At the DFT-LDA level, a neutral vacancy on the indium sublattice (site 2 of 8) in In8Se7S (P3m1, #156) (48-atom cell) shows a calculated electronic gap between occupied and empty levels of 0.000 eV.

According to r²SCAN, NbGe2 (P6422) has a lattice parameter a of 4.979 Å and a c-axis lattice parameter of 6.778 Å. Experimentally, it has a = 4.965, c = 6.783 Å (X-ray diffraction).